Computed values

Mg2ZnO3 (I4/mmm), +0.75% biaxial strain in the (001) plane; DFT (PBEsol); bulk elastic modulus 161 GPa
In3BP4 (#215); DFT (PBEsol); bulk elastic modulus 82 GPa
Zn2CdS2Te (#156); Stillinger-Weber (force field); bulk elastic modulus 83 GPa
AlRhRuTi (#99); DFT (PBEsol); bulk elastic modulus 222 GPa
Sr (#225); PET-OMAD-S (machine-learned potential); bulk elastic modulus 12 GPa [lab value: bulk modulus 12.4 GPa (quoted experiment)]
Pd2Si (#225); DFT (r2SCAN); bulk elastic modulus 174 GPa
rock-salt ScP (Fm-3m); DFT (PBEsol); bulk elastic modulus 104 GPa
SnNiZr half-Heusler; DFT (PBEsol); bulk elastic modulus 135 GPa
Cd2SrSb2 (#164); PET-OMAD-S (machine-learned potential); bulk elastic modulus 41 GPa
Ni2YSi2 (#139); DFT (PBEsol); bulk elastic modulus 148 GPa
BeHgS2 (#160); DFT (PBEsol); bulk elastic modulus 70 GPa
K2CsP (#225); PET-MAD-S 1.6+D3(BJ) (machine-learned potential); bulk elastic modulus 20 GPa
B2NAs (#115); DFT (PBEsol); bulk elastic modulus 206 GPa
ordered AlSb0.25As0.75 (#121); GFN1-xTB (tight binding); bulk elastic modulus 69 GPa
SrAuSb (P63/mmc); DFT (PBEsol); bulk elastic modulus 55 GPa
argutite (GeO2); DFT (PBEsol); bulk elastic modulus 229 GPa [lab value: bulk modulus 259 GPa (single crystal, ultrasonics)]
NbAlHf2N4 (#119); DFT (PBEsol); bulk elastic modulus 282 GPa
AlAgRuTi (#119); PET-MAD-S 1.6 (machine-learned potential); bulk elastic modulus 160 GPa
HgAlGaS4 (I-4); DFT (PBEsol); bulk elastic modulus 41 GPa
rock-salt SrTe (#225), under 2 GPa pressure; DFT (PBEsol); bulk elastic modulus 44 GPa [lab value: SrTe (Fm-3m) at ambient pressure: bulk modulus 40 GPa]
IrRhCu2 (P3m1); DFT (r2SCAN); bulk elastic modulus 230 GPa
Heusler AlPd2Hf, under 8 GPa pressure; PET-OMAD-S (machine-learned potential); bulk elastic modulus 194 GPa
AlCuAg (#216); PET-OMat-S (machine-learned potential); bulk elastic modulus 86 GPa
Al2ScN3 (#119); DFT (PBEsol); bulk elastic modulus 179 GPa
PtRu5 (#155); DFT (PBEsol); bulk elastic modulus 340 GPa
HInO2 (#31); DFT (PBEsol); bulk elastic modulus 137 GPa
BGaP2 (#115); DFT (PBEsol); bulk elastic modulus 117 GPa
LaSe (#225), fixed LaSb cell; MACE-MPA-0 (machine-learned potential); bulk elastic modulus 25 GPa
Cu (Fm-3m); EAM (force field); bulk elastic modulus 139 GPa [lab value: bulk modulus 135.3 GPa (single crystal, from literature single-crystal elastic constants)]
B2 TiRu (#221); PET-OMAD-S (machine-learned potential); bulk elastic modulus 206 GPa
β-cristobalite SiO2 (#122), biaxially strained by -3% in the (110) plane; DFT (PBEsol); bulk elastic modulus 27 GPa [lab value: unstrained SiO2 (amorphous, vitreous silica): bulk modulus 37.4 GPa (298 K)]
ScAs (Fm-3m), on the lattice of ScS; DFT (PBE); bulk elastic modulus 150 GPa